r2SCAN, harmonic predicts that scheelite-type calcium tungsten oxide has a min ω_opt(Γ) (r2SCAN, < 0 if imaginary) of 85 cm-1, a r2SCAN wavenumber of the highest optical mode at Γ excluding the non-analytical term of 925 cm-1, a DFT (r2SCAN) frequency of the lowest-lying period-doubling lattice mode (imaginary taken as negative) of 55 cm-1, a max. imag. phonon freq. (r2SCAN, listed as negative, 0 if none) of 0 cm-1, an upper limit of the r2SCAN phonon spectrum of 931 cm-1 and a first moment of the normalized r2SCAN phonon density of states of 375 cm-1. Experiment gives it a highest zone-centre phonon of 912 cm⁻¹ (scheelite, quoted from earlier observation). r2SCAN, harmonic predicts that CaNi₆Si₄ [No. 187] (element: Ni) has a min ω_opt(Γ) (r2SCAN, < 0 if imaginary) of 115 cm-1, a r2SCAN wavenumber of the highest optical mode at Γ excluding the non-analytical term of 407 cm-1, a DFT (r2SCAN) frequency of the lowest-lying period-doubling lattice mode (imaginary taken as negative) of 77 cm-1, a max. imag. phonon freq. (r2SCAN, listed as negative, 0 if none) of 0 cm-1, an upper limit of the r2SCAN phonon spectrum of 422 cm-1 and a first moment of the normalized r2SCAN phonon density of states of 245 cm-1. r2SCAN, harmonic predicts that Ta₄SnC₂ [No. 63] (element: Ta) has a min ω_opt(Γ) (r2SCAN, < 0 if imaginary) of 27 cm-1, a r2SCAN wavenumber of the highest optical mode at Γ excluding the non-analytical term of 633 cm-1, a DFT (r2SCAN) frequency of the lowest-lying period-doubling lattice mode (imaginary taken as negative) of 28 cm-1, a max. imag. phonon freq. (r2SCAN, listed as negative, 0 if none) of 0 cm-1, an upper limit of the r2SCAN phonon spectrum of 633 cm-1 and a first moment of the normalized r2SCAN phonon density of states of 264 cm-1. r2SCAN, harmonic predicts that NaIrP [No. 129] has a min ω_opt(Γ) (r2SCAN, < 0 if imaginary) of 109 cm-1, a r2SCAN wavenumber of the highest optical mode at Γ excluding the non-analytical term of 406 cm-1, a DFT (r2SCAN) frequency of the lowest-lying period-doubling lattice mode (imaginary taken as negative) of 31 cm-1, a max. imag. phonon freq. (r2SCAN, listed as negative, 0 if none) of 0 cm-1, an upper limit of the r2SCAN phonon spectrum of 406 cm-1 and a first moment of the normalized r2SCAN phonon density of states of 192 cm-1. r2SCAN, harmonic predicts that MgHg₃Te₄ [No. 215] has a min ω_opt(Γ) (r2SCAN, < 0 if imaginary) of 15 cm-1, a r2SCAN wavenumber of the highest optical mode at Γ excluding the non-analytical term of 242 cm-1, a DFT (r2SCAN) frequency of the lowest-lying period-doubling lattice mode (imaginary taken as negative) of 18 cm-1, a max. imag. phonon freq. (r2SCAN, listed as negative, 0 if none) of 0 cm-1, an upper limit of the r2SCAN phonon spectrum of 251 cm-1 and a first moment of the normalized r2SCAN phonon density of states of 100 cm-1. r2SCAN+rVV10, harmonic predicts that KGaTe2 [I-42d] has a min ω_opt(Γ) (r2SCAN, < 0 if imaginary) of 35 cm-1, a r2SCAN wavenumber of the highest optical mode at Γ excluding the non-analytical term of 217 cm-1, a DFT (r2SCAN) frequency of the lowest-lying period-doubling lattice mode (imaginary taken as negative) of -25 cm-1, a max. imag. phonon freq. (r2SCAN, listed as negative, 0 if none) of -25 cm-1 and an upper limit of the r2SCAN phonon spectrum of 237 cm-1. r2SCAN, harmonic predicts that AuInAl [P4/nmm] has a min ω_opt(Γ) (r2SCAN, < 0 if imaginary) of 73 cm-1, a r2SCAN wavenumber of the highest optical mode at Γ excluding the non-analytical term of 267 cm-1, a DFT (r2SCAN) frequency of the lowest-lying period-doubling lattice mode (imaginary taken as negative) of 44 cm-1, a max. imag. phonon freq. (r2SCAN, listed as negative, 0 if none) of 0 cm-1, an upper limit of the r2SCAN phonon spectrum of 294 cm-1 and a first moment of the normalized r2SCAN phonon density of states of 148 cm-1. r2SCAN, harmonic predicts that GdAuTe2 [P-421m] has a min ω_opt(Γ) (r2SCAN, < 0 if imaginary) of 21 cm-1, a r2SCAN wavenumber of the highest optical mode at Γ excluding the non-analytical term of 159 cm-1, a DFT (r2SCAN) frequency of the lowest-lying period-doubling lattice mode (imaginary taken as negative) of 13 cm-1, a max. imag. phonon freq. (r2SCAN, listed as negative, 0 if none) of 0 cm-1, an upper limit of the r2SCAN phonon spectrum of 174 cm-1 and a first moment of the normalized r2SCAN phonon density of states of 85 cm-1.